DFT results

MACE-MPA-0 (machine-learned potential) gives AlFeSrSe4 [#125] an atomic volume of 27.2 Å^3/atom.
LDA predicts that RbTe [#55] (+1.6% strain applied along the [100] axis) has an atomic volume of 36.2 Å^3/atom.
r²SCAN+D3(BJ) gives magnesium metaborate [#87] an atomic volume of 9.1 Å^3/atom.
GGA-PBEsol predicts that Ni2PdPtMn2 [#123] (P = 4 GPa) has an atomic volume of 12.7 Å^3/atom.
r²SCAN predicts that Ga2In2PSb3 [#115] has an atomic volume of 29.6 Å^3/atom.
SevenNet-0 (machine-learned potential) gives HfW4Si3C8 [P3m1] (-1.5% biaxial strain in the (0001) plane) an atomic volume of 12.3 Å^3/atom.
HSE06 gives alpha-diplatinum silicide (+2% strain applied along the [110] axis) an atomic volume of 15.5 Å^3/atom. As measured, unstrained Pt2Si (I4/mmm) has a volume of 15.49 Å³/atom (diffraction).
rev-vdW-DF2 gives ReSeTe [#2] an atomic volume of 23.6 Å^3/atom.
r²SCAN0 gives Na5KAs2 [#71] an atomic volume of 30.6 Å^3/atom.
SevenNet-l3i5 (machine-learned potential) predicts that AuPd4Mn [#2] has an atomic volume of 15.7 Å^3/atom.
r²SCAN+rVV10 gives C26H18N4Ni [#36] (P = 4 GPa) an atomic volume of 7.8 Å^3/atom. Measurements on C26H18N4Ni (Cmc21) at ambient pressure find a volume of 9.38 Å³/atom (150 K, diffraction).
GGA-PBEsol gives Pt7Mn [#65] (-1.5% (001) biaxial strain) an atomic volume of 14.6 Å^3/atom.
GGA-PBEsol predicts that VSr3N3 [#63] has an atomic volume of 18.3 Å^3/atom.
r²SCAN gives W8Nb [#139] (+3% (001) biaxial strain) an atomic volume of 16.8 Å^3/atom.
HSE06 gives Sn2SeSO10 [#5] (P = 1.5 GPa) an atomic volume of 13.6 Å^3/atom.
PET-MAD-S 1.6 (machine-learned potential) gives Zn2NiSc3 [#164] (P = 9 GPa) an atomic volume of 15.9 Å^3/atom.
GFN1-xTB (tight binding) predicts that AlIn3GaN5 [#160] has an atomic volume of 15.4 Å^3/atom.
r²SCAN predicts that Hf2CuCeN4 [#63] (+0.8% (001) biaxial strain) has an atomic volume of 12.4 Å^3/atom.
r²SCAN gives Cu5AgNi2 [#25] an atomic volume of 11.9 Å^3/atom.
r²SCAN predicts that AlGaIn6N8 [#156] (-1.2% (0001) biaxial strain) has an atomic volume of 14.1 Å^3/atom.
GGA-PBEsol predicts that AgGe2Te3 [C2/c] (+1% biaxial strain in the (010) plane) has an atomic volume of 24.9 Å^3/atom.
GGA-PBEsol predicts that HfCuF6 [P-3] has an atomic volume of 13.8 Å^3/atom.
r²SCAN predicts that Ni6TaSb [#123] has an atomic volume of 12.3 Å^3/atom.
CHGNet 0.3.0 (machine-learned potential) gives CrAl [Pm-3m] (remark: not the ground state) an atomic volume of 13.5 Å^3/atom.
MACE-MPA-0 (machine-learned potential) predicts that Al3Cd4MgBa2 [#115] has an atomic volume of 27.0 Å^3/atom.
SevenNet-0 (machine-learned potential) predicts that MgRhCo2C [P4/mmm] (+0.75% biaxial strain in the (001) plane) has an atomic volume of 11.9 Å^3/atom.
MS1 gives In3LaMg4 [#123] an atomic volume of 26.3 Å^3/atom.
PET-OMAD-S (machine-learned potential) gives CoTi3Hf3SeS [#174] (-0.8% (0001) biaxial strain) an atomic volume of 15.8 Å^3/atom.
r²SCAN gives NiSnPd3Al [P-6m2] an atomic volume of 15.1 Å^3/atom.
PET-MAD-S 1.6 (machine-learned potential) predicts that Sn3Cu6In2Sr4Ge5 [#42] has an atomic volume of 21.0 Å^3/atom.
r²SCAN gives ScB6As7 [R3] an atomic volume of 15.4 Å^3/atom.
rev-vdW-DF2 gives SnVTi2Se8 [#156] an atomic volume of 22.7 Å^3/atom.